Computed values

stannite Cu2CdSnTe4 (+2.25% strain applied along the [100] axis) was studied in r²SCAN (remark: without LO-TO splitting), where its highest zone-center phonon equals 185 cm⁻¹. Experiment gives unstrained Cu2CdSnTe4 (I-42m) a highest zone-centre phonon of 196 cm⁻¹ (powder, Raman). Within PBEsol, monoclinic Al1 As3 N1 Sb3 [Cm] (ε_biax = +3% in the (001) plane) (remark: without LO-TO splitting) is found to have a highest zone-center phonon of 660 cm⁻¹. Within HSE06, monoclinic Mg1 S4 Zn3 [C2/m] (remark: without LO-TO splitting) is found to have a highest zone-center phonon of 308 cm⁻¹. Within r²SCAN, hexagonal N1 Zr1 [P-62m] (ε_biax = +1.2% in the (0001) plane) (remark: without LO-TO splitting) is found to have a highest zone-center phonon of 659 cm⁻¹.